optB86b-vdW predicts that PbGe2Br3Cl3 (space group P1) has a cell volume per atom of 29 Å³ per atom. r2SCAN meta-GGA gives moëloite (Pb₆Sb₆S₁₇) a cell volume per atom of 25 Å³ per atom. As measured, it has a volume of 24.61 Å³/atom (diffraction). rev-vdW-DF2 predicts that alpha-ZrNI (space group Pmmn) has a cell volume per atom of 24 Å³ per atom. r2SCAN+rVV10 predicts that TaS2 (space group P3m1) has a cell volume per atom of 20 Å³ per atom. As measured, TaS2 (Fmm2) has a volume of 35.06 Å³/atom (diffraction). r2SCAN meta-GGA gives YbGa₆ (space group P4/nbm) a cell volume per atom of 19 Å³ per atom. r2SCAN+rVV10 predicts that cubic ZrC has a cell volume per atom of 13 Å³ per atom. Measurements on ZrC (Fm-3m) find a volume of 12.98 Å³/atom (298 K, diffraction). r2SCAN meta-GGA gives Ag₃O₂ (space group R-3m) a cell volume per atom of 16 Å³ per atom. r2SCAN+rVV10 gives NaTlRe₂O₈ (space group P-3m1) a cell volume per atom of 19 Å³ per atom. r2SCAN meta-GGA gives La5Mg (space group P-3m1) a cell volume per atom of 35 Å³ per atom. r2SCAN meta-GGA predicts that Mg₇HgTa₄O₁₈ (space group P3) has a cell volume per atom of 11 Å³ per atom. r2SCAN+D4 gives ICl₃ (space group P-1) a cell volume per atom of 31 Å³ per atom. In the lab, ICl3 (P-1) shows a volume of 30.47 Å³/atom (diffraction). r2SCAN meta-GGA gives AlNbO₃ (space group P-6m2) a cell volume per atom of 10 Å³ per atom. r2SCAN+rVV10 predicts that GaNH₂ (space group P-3m1) has a cell volume per atom of 11 Å³ per atom. r2SCAN meta-GGA predicts that SrYS₂ (space group P6₃/mmc) has a cell volume per atom of 24 Å³ per atom. r2SCAN meta-GGA predicts that Sr₂(BH₄)I₃ (space group Pm) has a cell volume per atom of 26 Å³ per atom. r2SCAN+D4 predicts that Ac₂GeI₂ (space group R-3m) has a cell volume per atom of 41 Å³ per atom.